revPBE gives half-Heusler CoTiSb (-3% biaxial strain in the (111) plane) a strain energy E_s of 24.46 meV atom⁻¹.

PBE+D3 predicts that α-NaAlO2 (R-3m) (-1.2% biaxial strain in the (0001) plane) has a volume of 9.3 Å³/atom.

GGA-PBEsol predicts that AgRu3 (Pm-3m) has a ρ_calc of 12.10 g/cm3, a mean nearest-neighbour (NN) spacing of 2.712 Å, a lattice parameter a of 3.835 Å and a mean Ag-site bond distance (CN = 12) of 2.712 Å.

GGA-PBEsol predicts that cubic GaCu3N (Pm-3m) (at 10 GPa) has a volume of 11.3 Å³/atom.

GGA-PBE predicts that cubic CsPbBr3 (Pm-3m) has a volume of 43.3 Å³/atom. Measurements on it find a volume of 40.45 Å³/atom (diffraction).

GGA-PBEsol gives tetragonal Hf2Li4SiGeO10 (P-4m2) a m_e* of 0.62 m_e.

rVV10 gives monoclinic NiPS3 (C2/m) a largest atomic spin magnetic moment of 1.178 μ_B. In experiments on NiPS3 (C2/m), the ordered moment is 1.05 μB (monoclinic layered honeycomb, for Ni, quoted from earlier experiment).

GGA-PBEsol gives Ni2AgTe4 (Fd-3m) a ρ_calc of 7.453 g/cm3, a mean nearest-neighbour (NN) spacing of 2.587 Å, a lattice parameter a of 10.95 Å and a mean Ni-site bond distance (CN = 6) of 2.572 Å.